Calculated properties

Formula	Symmetry	Case	Functional	Remark	Result	measured
MgPbHfTiO6	Amm2	external pressure of 6 GPa	DFT-HSE06	-	calculated energy gap 3.01 eV	-
TlSbO3	R-3	-	DFT-r2SCAN	doubtful	CBM effective mass 0.77 m_e	-
rocksalt AgCl	Fm-3m	biaxial ε_∥ = +2.4%, (111) plane	MACE-MPA-0 (machine-learned potential)	-	elastic strain energy 2.478 meV atom⁻¹; mean in-plane stress σ_∥ (positive = tensile) 0.764 GPa	-
Fe3Pt2Ni3	Pmmm	-	EAM (force field)	-	average volume per atom 11.7 Å^3/atom	-
MoS2	-	two-dimensional (2D) nanosheet, +0.5% in-plane biaxial strain	DFT-HSE06	-	calculated lowest direct bandgap 2.245 eV	-
HfSnS2Se2	P2/m	biaxial ε_∥ = -1.5%, (100) plane	PBE+D3(BJ)	-	first-shell Sn bond distance (max.) 2.729 Å; strain component in the direction normal to (100) 2.095 %	-
Bi2ScSbTe6	-	two-dimensional (2D) nanosheet	PW91	doubtful	E_vac − E_CBM 4.09 eV	-
K4SnO4	P-1	biaxial ε_∥ = -0.5%, (001) plane	MACE-MPA-0 (machine-learned potential)	-	average volume per atom 21.1 Å^3/atom	unstrained K4SnO4 (P-1): volume 19.83 Å³/atom (diffraction)
Ta2Nb3C5	P-6m2	-	DFT-PBEsol	-	length of lattice vector a 3.025 Å; unit cell dimension c 14.29 Å; mass per unit volume 10.28 g/cm^3; mean distance to the closest neighbouring atom 2.254 Å	-
LaBiGa2O6	P-3m1	-	SevenNet-0 (machine-learned potential)	without LO-TO splitting	maximum zone-center phonon frequency (no LO-TO splitting) 659 cm⁻¹	-
Cd5SSe2Te2	R3m	-	Stillinger-Weber (force field)	-	average volume per atom 29.5 Å^3/atom	-
Ti2SeS	P-6m2	-	DFT-PBEsol	-	wavenumber of the lowest-lying optical phonon at the Brillouin zone centre (negative if imaginary) 208.0 cm⁻¹	-
Co2AlBi	P2_1	uniaxial strain ∥ [010]: -0.5%	DFT-PBE	-	average volume per atom 15.1 Å^3/atom	-
Al2PAs	P3m1	-	SevenNet-l3i5 (machine-learned potential)	-	average volume per atom 22.0 Å^3/atom	-
La2IrIn8	P4/mmm	-	DFT-PBEsol	-	electronic density of states near the Fermi level (within about 0.4 eV) 0.401 states/eV per atom	-
iron pyrite (FeS2)	-	-	DFT-PBEsol	-	average volume per atom 12.6 Å^3/atom	volume 13.25 Å³/atom (diffraction)
Sc2In2AlN5	R3m	under biaxial strain of +1.6% in the (0001) plane, other dimensions fixed	LAK	-	calculated energy gap 1.72 eV	-
FeI2	P-3m1	-	DFT (LDA)	-	electronic density of states near the Fermi level (within about 0.4 eV) 1.180 states/eV per atom; maximum local spin moment 3.384 Bohr magnetons	ordered moment 3.7 μB (for Fe)
ScTaO4	P-4m2	-	DFT-PBE	-	wavenumber of the lowest-lying optical phonon at the Brillouin zone centre (negative if imaginary) -134.9 cm⁻¹; average electronic part of the relative permittivity 6.030	-
trigonal Se	P3_221	external pressure of 6 GPa	r²SCAN+D3(BJ)	-	average volume per atom 21.9 Å^3/atom	Se (P3221) at ambient pressure: volume 27.10 Å³/atom (diffraction)
Cs5Cl3Br2	Cmmm	uniaxial strain ∥ [010]: -1%	DFT-PBEsol	-	average volume per atom 35.5 Å^3/atom	-
Co2Nb2O7	C2/c	-	PBE+U	-	average volume per atom 15.4 Å^3/atom	-
LuYO3	P3m1	-	MACE-MPA-0 (machine-learned potential)	-	G_VRH 49.01 GPa; Hill-averaged Young's modulus 133.0 GPa; stiffness matrix element C11 263.9 GPa; stiffness matrix element C12 148.4 GPa; stiffness matrix element C13 104.1 GPa; stiffness matrix element C33 191.9 GPa	-
Cu2AuBi	F-43m	-	PET-MAD-S 1.6 (machine-learned potential)	-	average volume per atom 17.9 Å^3/atom	-
Ge2SbGaTe5	P3m1	biaxial ε_∥ = +3%, (0001) plane	rev-vdW-DF2	-	strain component in the direction normal to (0001) -3.705 %	-
CdZnSiTe4	Ama2	-	DFT-PBE	-	CBM effective mass 0.68 m_e	-
CdZn6O7	Imm2	-	DFT (LDA)	-	average volume per atom 11.8 Å^3/atom	-
Zn2SeTe	P3m1	shear strain of +1.5% between the [11-20] and [1-100] directions	DFT-PBE	-	wavenumber of the lowest-lying optical phonon at the Brillouin zone centre (negative if imaginary) 43.76 cm⁻¹	-
zincblende GaBi	-	-	DFT-r2SCAN	-	electronic density of states near the Fermi level (within about 0.2 eV) 0.060 states/eV per atom	-
zincblende SiC	-	uniaxial strain ∥ [001]: +2.4%	HSE06@PBE	-	calculated lowest direct bandgap 5.742 eV	unstrained SiC (cubic, F-43m): smallest direct gap 6.0 eV (300 K)
CsMgBr3	P63/mmc	on the lattice of CsCdBr3	PBE+D3(BJ)	-	hole effective mass (harmonic mean over directions) 1.520 m_e	-
WMo2	P-3m1	-1.5% uniaxial strain along [0001]	DFT-PBEsol	-	length of lattice vector a 4.460 Å; unit cell dimension c 2.677 Å; mass per unit volume 13.53 g/cm^3; mean distance to the closest neighbouring atom 2.677 Å; distance from tungsten to the closest atom in its first coordination shell 2.677 Å; first-shell W bond distance (max.) 2.727 Å	-